First-principles data

## AuPd(001) surface [P2/m], film thickness 18.4 Å
GGA-PBEsol results
average nearest-neighbour interatomic distance: 2.788 Å
film thickness t from the outermost nuclear positions: 16.14 Å
shortest interatomic distance d$_{min}$: 2.782 Å

## Ge2SiN4 [Pm], O substituting for N (site 2 of 8), 12.5% O
GGA-PBEsol results
computed width of the largest electronic gap close to E$_F$: 1.599 eV
computed HOMO-LUMO energy gap ΔE$_{HL}$: 0.000 eV

## siderite (FeCO3) [R-3c]
GGA-PBE results
cell volume per atom: 9.9 Å^3/atom
measured: volume = 9.75 Å³/atom (diffraction)

## MgZnO2 [R3m], (11-20) surface, 9.8 Å film
PBE0@PBE results
computed energy band gap: 4.30 eV
measured: Mg0.5Zn0.5O (alloy): band gap = 4.5 eV (film)